DFT results

Calculations on Mg2Sn5S5Se2 (space group R3m, no. 160) (biaxially strained by -2.4% in the (10-10) plane) with PBEsol yield an electronic density of states near the Fermi level (within about 0.4 eV) of 0.085 states/eV per atom, an E(ε) − E(0) of 8.226 meV atom⁻¹ and an avg. in-plane stress (+ = tension) of -2.421 GPa.

Calculations on MnCoFe2 intermetallic (space group P4/mmm, no. 123) (-0.75% uniaxial strain parallel to [001]) with MEAM (force field) yield a cell volume per atom of 11.8 Å³ per atom.

With HSE12s, we obtain for 1T-PdSe2 (space group P-3m1) (+1.2% uniaxial strain along [0001]) a cell volume per atom of 20.3 Å³ per atom. Experimentally, unstrained PdSe2 (Pbca) has a volume of 21.20 Å³/atom (diffraction).

Calculations on the lithium lanthanum iron oxide LiLa2FeO6 (space group R-3, no. 148) (-1.5% uniaxial strain parallel to [0001]) with HSE06 (remark: not the ground state) yield a lattice parameter a of 5.472 angstrom, a c of 12.86 angstrom, a volumetric mass density of 6.524 g cm⁻³, an average nearest-neighbor distance of 1.973 angstrom, a minimum first-shell distance around O of 1.830 angstrom and a longest O bond length in the first coordination shell of 2.033 angstrom.

With vdW-DF, we obtain for the tantalum zinc gallium carbide Ta4ZnGaC2 (space group P-6m2, no. 187) an electronic density of states near the Fermi level (within about 0.2 eV) of 0.358 states/eV per atom.

Calculations on Fe3PtPdNi7 (space group Fmmm) (Fmmm order with 100% unlike pairs) with PET-OMat-S (machine-learned potential) yield a formation energy from the elements of -0.10 eV atom⁻¹.

With revM06, we obtain for ordered ZnAs0.75P1.25 (space group P1, no. 1) a calculated minimum direct band gap of 3.767 eV.

With optB88-vdW, we obtain for LiVPtZn (space group F-43m) (remark: doubtful: the gap is so narrow that the bands may be crossed or inverted) a calculated minimum direct band gap of 0.375 eV.